First-principles data

Sm4GaSbS9 [#41] by r2SCAN+D3 (remark: 4f levels left out) -> theoretical smallest direct gap 2.59 eV [lab value: band gap = 2.23 eV (orthorhombic)]
yellow-phase cesium tin iodide [#62] by PBE0 -> unit-cell parameter a 10.758 Å, lattice parameter b 4.786 Å, lattice parameter c 17.947 Å [lab value: a = 10.35, b = 4.763, c = 17.684 Å (300 K, X-ray diffraction, on the paper's own axes)]
BiCu3S3 [#19] by revPBE+D3 (remark: it relaxed far from the starting structure) -> volume 16.9 A^3/atom [lab value: volume = 19.26 Å³/atom (diffraction)]
spinel zinc gallate [#227] by r²SCAN -> enthalpy of formation -2.01 eV/atom
Ba2ZnSi2O7 [#15] by PBEsol -> enthalpy of formation -2.82 eV/atom
galena (lead sulfide) [#225] by r2SCANh -> high-frequency dielectric constant 13.0 [lab value: electronic permittivity = 17.2 (298 K)]
MnWO4 [P2/c] by revPBE+D3 (remark: D3 may have made this false) -> Mn spin moment 3.94 μB [lab value: ordered moment = 4.5 μB (wolframite, monoclinic P2/c, for Mn, 9 K, neutron diffraction)]
CrOCl [Pmmn] by PBE+D3 -> volume 15.9 A^3/atom
CdCl2-type CoCl2 [R-3m] by rVV10 -> volume 20.7 A^3/atom [lab value: volume = 21.09 Å³/atom (diffraction)]
NaGe3P3 [#26] by rVV10 -> unit-cell parameter a 3.688 Å, lattice parameter b 8.352 Å, lattice parameter c 10.496 Å [lab value: a = 3.628, b = 8.407, c = 10.332 Å (93 K, diffraction, on the paper's own axes)]
CsCl-type thallium iodide by HSE06 -> enthalpy of formation -0.70 eV/atom [lab value: TlI (Cmcm): formation enthalpy = -29.7 kcal/mol (298 K)]
1T-zirconium diselenide by HSEsol -> top Γ-point phonon frequency ν_max with the long-range dipole-dipole (LO-TO) correction 274 1/cm
CsTi3Bi5 [P6/mmm] by vdW-DF3-opt2 -> magnetic moment per atom 0.00 μB/atom
FeB-type TiSi [Pnma] by OFR2 -> unit-cell parameter a 6.483 Å, lattice parameter b 3.626 Å, lattice parameter c 4.971 Å [lab value: a = 6.55, b = 3.64, c = 4.99 Å (published cell of synthetic TiSi, on the paper's own axes)]
rubidium tetrachlorocuprate [#64] by r2SCAN+D4 -> theoretical smallest direct gap 1.24 eV
EuIrGe3 [I4mm] by vdW-DF-cx -> enthalpy of formation -0.65 eV/atom
α-ferric oxide [#167] by rVV10 -> enthalpy of formation -1.45 eV/atom [lab value: formation enthalpy = -824.2 kJ/mol, or -1.708 eV/atom (haematite, 298.15 K)]
orthorhombic calcium hydride by PBE+D3 -> volume 11.3 A^3/atom [lab value: volume = 11.98 Å³/atom (diffraction)]
barite-type barium chromate by PBE+D3 -> unit-cell parameter a 9.074 Å, lattice parameter b 5.585 Å, lattice parameter c 7.348 Å [lab value: a = 9.103, b = 5.526, c = 7.337 Å (diffraction, on the paper's own axes)]
spinel CoCr2O4 [Fd-3m], on the r2SCAN+U structure by r2SCAN+U with independent particles and G0W0's gap, at long wavelengths -> index of refraction (n) 2.27, birefringence Δn 0.000
yttrium tritelluride [#63] by rVV10 -> volume 31.4 A^3/atom
CaZn2 [Imma] by LAK -> B0 47 GPa
SrHI3O9 [#14] by BLYP (remark: it relaxed far from the starting structure) -> theoretical Eg 3.21 eV
molybdenum by RPBE -> magnetic moment per atom 0.00 μB/atom